Calculated properties

AM05 run on germanium dioxide (Pna2_1, #33) finished: volume = 15.5 Å³ per atom [measured: GeO2 (P42/mnm): volume 9.26 Å³/atom (diffraction)]
DFT-r2SCAN run on Cd4SSe3 (I-42m) finished: calculated smallest direct gap = 1.146 eV